Calculated properties

We ran DFT-PBE on the BiTlTe2 (10-10) surface in R-3m (7.9 Å film) and found that its VBM depth below vacuum is 4.46 eV.
We ran DFT-PBEsol on the GaInPSb (11-20) surface in R3m (6.3 Å film) and found that its VBM depth below vacuum is 4.89 eV.
We ran DFT (LDA) on a sheet of Hf2ZrSe6 in C2/m (1 layer) and found that its electron affinity χ is 5.34 eV.
Experimentally, bulk SiC (cubic, F-43m) has a smallest direct gap of 6.0 eV (300 K). We ran GLLB-SC on the 4H-SiC (10-10) surface (8.0 Å film, hydrogen-capped) and found that its calculated minimum direct band gap is 4.411 eV.
When B11 ZrAg in P4/nmm is calculated with DFT (LDA) (remark: doubtful: it includes the strain energy of another functional's geometry), the formation energy is -0.16 eV/atom.
We ran DFT-PBE on a neutral Cu interstitial in CsCl-type CsI in Pm-3m (32-atom cell, Cs-rich) and found that its formation energy E_f is 2.95 eV.
When neutral Ar(i) in Ga2SrSe4 in Cccm (28-atom cell) is calculated with DFT-r2SCAN, the maximum atomic displacement in the host lattice is 0.088 Å.
When GeSi2C2Sn in P3m1 is calculated with DFT-PBE, the unit-cell parameter a is 3.523 Å and the lattice constant c is 8.818 Å.
Experiment gives Ag2CO3 (monoclinic, P21/m) a band gap of 2.5 eV. We ran HSE03 on Ag2CO3 in P63/mmc and found that its calculated Eg is 2.07 eV.
We ran SevenNet-l3i5 (machine-learned potential) on Ti2SiGeO8 in Immm and found that its incompressibility is 221 GPa.
When the NiFeMn (110) surface in I4mm (6.9 Å film) is calculated with MEAM (force field), the E_surf is 1.94 J m-2.
When Sn(Nb) in NbTaLi2O6 in R-3 (1 in 4) is calculated with DFT-PBE (remark: doubtful), the energy of substitution is 6.11 eV.
When the (11-20) surface of CuPt-ordered InGaSb2 in R3m (9.1 Å film) is calculated with HSEsol, the electron affinity χ is 3.85 eV.
We ran DFT-PBEsol on NbTaLiNaO6 in R3 and found that its reciprocal of the direction-averaged inverse hole effective mass is 2.858 m₀.
When a neutral Si vacancy (next to 3 Ge and 1 Si) in GeSi3 in R3m (under +1% of biaxial strain in the (0001) plane ({111} on the underlying cubic axes), 52-atom cell) is calculated with HSE03 (remark: doubtful), the total spin moment ms of the cell is 2 Bohr magnetons.
When SiGe3S8 in C2 is calculated with DFT-PBE, the formation energy is -0.34 eV/atom.
Measurements on ZnO (phase not stated) find a band gap of 3.37 eV (direct, bulk, approximate). We ran DFT-r2SCAN on B1 ZnO and found that its calculated Eg is 1.55 eV.
When PtCuSn2 in P-3m1 is calculated with PET-OMAD-S (machine-learned potential), the incompressibility is 104 GPa.
When Nb substituting for Hf in HfSnS4 in P2/m (under +1.5% of biaxial strain in the (100) plane ({0001} on the underlying hexagonal axes), 1 in 4) is calculated with PBE+D3(BJ), the energy of substitution is 1.77 eV.
We ran DFT-PBE on As(S) in B2S2Te in I41md (1 in 12) and found that its unit-cell parameter a is 6.263 Å, its lattice constant c is 8.821 Å, its ⟨d⟩ from the doped site to its 3 NNs is 2.114 Å and its relative change in volume per atom is 1.326 %.
When a sheet of WMoS2Se2 in Pm (1 layer) is calculated with PBE0@PBE, the VBM depth below vacuum is 6.00 eV.
When Ga(Sn) in SnZnO3 in C2/m (25% Ga) is calculated with DFT-PBE, the unit-cell parameter a is 11.40 Å, the lattice parameter b is 3.227 Å, the ⟨d⟩ from the doped site to its 6 NNs is 2.046 Å and the relative change in volume per atom is -2.377 %.
When the (001) surface of Li2HOI in Pnma (6.5 Å film) is calculated with PW91, the electron affinity χ is 2.07 eV.
When Suzuki-type CdNa6Cl8 is calculated with PBEsol+D3(BJ), the average volume per atom is 22.2 Å³ per atom.
When the (010) surface of GaAlO3 in Cc (8.4 Å film) is calculated with r2SCAN+rVV10, the electron affinity χ is 3.73 eV.
When the MnS (110) surface in Fm-3m (5.1 Å film) is calculated with DFT-PBEsol, the DOS near EF (about ±0.2 eV) is 0.801 states/eV per atom, the spin polarisation near the Fermi level is -46.91 % and the max. atomic spin moment ms is 3.569 Bohr magnetons.
We ran DFT-r2SCAN on the (110) surface of rock-salt TiN in Fm-3m (8.9 Å film) and found that its DOS near EF (about ±0.2 eV) is 0.378 states/eV per atom.
When the ordered In0.5Al0.5Sb (11-20) surface in R3m (9.0 Å film) is calculated with MS2 (remark: doubtful: it includes the strain energy of another functional's geometry), the E_surf is 0.54 J m-2.
In the lab, K4ZnP2 (R-3m) shows a volume of 34.53 Å³/atom (diffraction). When K4ZnP2 in R-3m is calculated with DFT-PBEsol, the average volume per atom is 32.8 Å³ per atom.
We ran SevenNet-l3i5+D3(BJ) (machine-learned potential) on BiSb3Se6 in R3m and found that its elastic modulus C44 is 27.28 GPa and its ν_VRH is 0.306.
When Ru(Tc) in fcc Tc (1 in 27) is calculated with DFT-PBE, the DOS near EF (about ±0.4 eV) is 1.098 states/eV per atom.
We ran DFT-PBEsol on I substituting for Br in SbSeBr in Pnma (1 in 8) and found that its energy of substitution is 0.30 eV.